Computed values

hexagonal SrCaNI (space group No. 186), neutral calcium vacancy, supercell size: 32 atoms by MGGAC -> calculated maximum gap around the Fermi energy 1.825 eV, calculated electronic gap between occupied and empty levels 0.077 eV
orthorhombic Sr2ZnO3 (space group No. 71) by DFT-HSE06 -> calculated maximum gap around the Fermi energy 2.409 eV, calculated electronic gap between occupied and empty levels 2.409 eV
orthorhombic Cu3PS4 (space group No. 31), silicon substituting for sulfur (site 2 of 3), 1/16 substitution by HISS -> calculated maximum gap around the Fermi energy 0.737 eV, calculated electronic gap between occupied and empty levels 0.726 eV
Ta4Pt5Ge5 (space group P1), Si substituting for Ge (9-fold site), 1 in 10 by DFT-r2SCAN -> calculated maximum gap around the Fermi energy 1.256 eV, calculated electronic gap between occupied and empty levels 1.256 eV
K4AgAuP2 (space group C2/m) by DFT-HSE06 -> calculated maximum gap around the Fermi energy 1.642 eV, calculated electronic gap between occupied and empty levels 1.642 eV
monoclinic KLaGeSe4 (space group No. 4), neutral selenium vacancy (site 2 of 4), supercell size: 28 atoms by mBEEF -> calculated maximum gap around the Fermi energy 2.019 eV, calculated electronic gap between occupied and empty levels 2.019 eV
rhombohedral Sn3PO4F3 (space group No. 146), arsenic substituting for phosphorus, 1/4 substitution by DFT-PBEsol -> calculated maximum gap around the Fermi energy 3.535 eV, calculated electronic gap between occupied and empty levels 3.535 eV; vs expt.: Sn3PO4F3 (R3): optical gap 4.31 eV (at room temperature, by diffuse reflectance, on a powder)
orthorhombic Mg2SiO4 (space group No. 36), manganese substituting for silicon, 1/6 substitution by HSEsol -> calculated maximum gap around the Fermi energy 3.783 eV, calculated electronic gap between occupied and empty levels 3.783 eV, net spin magnetic moment per cell 3 μ_B, maximum site-projected spin moment 2.662 μ_B; vs expt.: undoped Mg2SiO4 (forsterite, Pnma): optical gap 7.5 eV (single crystal, onset of absorption, possibly excitonic, band gap may be higher, optical transmission)